Simulation summary

Calculations on CaNiF₆ (R3̄, rhombohedral) (ε_[11̄00] = +3%, uniaxial) with HSE yield a calculated lowest direct bandgap of 4.391 eV.
Calculations on BaSrSbF (P4/nmm, tetragonal) (with the lattice vectors of BaSrBiF) with HSE yield a calculated lowest direct bandgap of 1.569 eV.
Calculations on Mg₂CdHg₄S₇ (R3m, rhombohedral) (ε_biax = +1% in the (0001) plane) with DSH yield a calculated lowest direct bandgap of 1.413 eV.
With HISS+SOC, we obtain for YScAu2O6 (P2/m) a calculated lowest direct bandgap of 2.654 eV.
Calculations on ZnSbInS₄ (Imma, orthorhombic) with DD-r2SCANH yield a calculated lowest direct bandgap of 2.304 eV.
Calculations on BaB2SiTe6 (P1) with M05-2X yield a calculated lowest direct bandgap of 4.492 eV.
With SCAN0, we obtain for ordered YSc₀.₅In₀.₅N₂ (P4mm, tetragonal) (ε_biax = +2% in the (001) plane) a calculated lowest direct bandgap of 2.488 eV.
With LDA (VWN), we obtain for AuAlS2 (R-3m) a calculated lowest direct bandgap of 1.946 eV.
With DD-PBE0, we obtain for SrScInSnO₆ (R3, rhombohedral) a calculated lowest direct bandgap of 4.959 eV.
Calculations on ordered Ga₀.₈₇₅Al₀.₁₂₅S (P3m1, trigonal) (uniaxial ε_[112̄0] = +1%, ε⊥ = 0) with DD-RSH-CAM yield a calculated lowest direct bandgap of 3.144 eV.
With HSE, we obtain for rock salt AlN (ε_biax = +1% in the (001) plane) a calculated lowest direct bandgap of 7.079 eV. Experiment gives AlN (F-43m) a smallest direct gap of 5.93 eV (film, spectroscopic ellipsometry).
With r2SCAN+rVV10, we obtain for PbSiO₄ (P222₁, orthorhombic) (remark: doubtful: it relaxed to a cell whose proportions differ from the given one's by over 8%) a calculated lowest direct bandgap of 1.823 eV.
With HSE, we obtain for Tl₃TeBr (C2/m, monoclinic) (ε_biax = +1.5% in the (100) plane) a calculated lowest direct bandgap of 1.166 eV, an elastic strain energy of 0.961 meV/atom and a ⟨σ∥⟩ (tension positive) of 0.251 GPa.
With HSE03, we obtain for SnSi₅ (Imm2, orthorhombic) (with the lattice vectors of GeSi₅) a calculated lowest direct bandgap of 0.785 eV.
Calculations on Cs₃K₂AuSb₂ (R3̄m, rhombohedral) (+2.4% biaxial strain in (0001), no Poisson relaxation) with PBEsol+D3(BJ) yield a calculated lowest direct bandgap of 1.134 eV.
Calculations on KLuTe₂ (R3̄m, rhombohedral) (with the lattice vectors of KSmTe₂) with HSE yield a calculated lowest direct bandgap of 3.117 eV.